First-principles data

Pb2SbI (No. 156) by B3PW91 → calculated energy band gap 0.85 eV
Hf3ZrO8 (Amm2) by HSE06@PBE → calculated energy band gap 6.38 eV
In2SbAs (No. 115), under 2 GPa by PBE0 (remark: doubtful: the run may have ended in a false, metastable or unconverged electronic or spin state) → calculated energy band gap 0.00 eV; vs experiment: InAs0.50Sb0.50 (alloy, zinc blende, F-43m): band gap 0.11 eV (film, 5 K, magneto-infrared transmission)
CuGaPCl (No. 24), under biaxial strain of +2% in the (100) plane by SCAN → calculated energy band gap 0.90 eV
AlCu2InO4 (No. 164), -2.4% equibiaxial strain in (0001), other strain components zero by DFT-LDA → calculated energy band gap 0.80 eV
Ge2Si (No. 44), under 4 GPa by DFT (PBEsol) → calculated energy band gap 0.36 eV
YTlOSe (Pmm2) by DFT (PBE) → calculated energy band gap 0.52 eV
SnSi3C4 (P-43m), at 8 GPa by HSE06@PBE → calculated energy band gap 2.58 eV
Sb3AsSe3 (No. 160), -1.2% strain applied along the [1-100] axis by PBE+D3(BJ) → calculated energy band gap 0.71 eV
Ge3N4 (No. 220), under biaxial strain of -0.75% in the (111) plane by DFT (PBE) → calculated energy band gap 2.06 eV
pyrite-type GeO2 by MS2 → calculated energy band gap 0.92 eV; vs experiment: GeO2 (rutile, P42/mnm): band gap 4.6 eV (single crystal, spectroscopic ellipsometry)
VReS4, 2D sheet by r2SCAN meta-GGA → calculated energy band gap 1.17 eV
Ge4Si3C3 (R3m), at 3 GPa by rev-vdW-DF2 → calculated energy band gap 0.00 eV
MoCrO6 (No. 6) by HSEsol → calculated energy band gap 3.28 eV
CdBeTiPb2 (P4/nmm) by DFT (PBEsol) → calculated energy band gap 0.00 eV
trigonal Se (No. 154), +2% strain applied along the [0001] axis by DFT-LDA (remark: doubtful: the gap is so narrow that the bands may be crossed or inverted) → calculated energy band gap 0.12 eV; vs experiment: unstrained Se (trigonal, P3121): band gap 1.87 eV